{"formula": "Pt2Si", "sg": "I4/mmm", "xc": "PBEsol", "V/N [Å³ per atom]": 15.3, "observed": "volume = 15.49 Å³/atom (diffraction)"}
{"formula": "AlTaCN", "sg": "P3m1", "xc": "PBEsol", "direction-averaged resistivity scaling figure of merit (ρ0λ) [10⁻¹⁶ Ω m²]": 18.34, "product of resistivity and electron mean free path in the ab plane [10⁻¹⁶ Ω m²]": 15.56, "ρλ along the c-axis [10⁻¹⁶ Ω m²]": 28.55, "Poisson's ratio (Voigt–Reuss–Hill average)": 0.324, "polycrystalline P-wave velocity [km/s]": 6.257, "polycrystalline transverse sound velocity [km/s]": 3.194}
{"formula": "cubic SrF2", "sg": "Fm-3m", "case": "ε_biax = -0.8% in the (001) plane", "xc": "PET-OMat-S (machine-learned potential)", "energy relative to the unstrained structure [meV per atom]": 0.860, "average in-plane normal stress (+ tensile, − compressive) [GPa]": -1.029}
{"formula": "TaRuRhAl", "sg": "P4mm", "xc": "SCAN", "remark": "doubtful: it includes the strain energy of another functional's geometry", "heat of formation [eV per atom]": -0.80}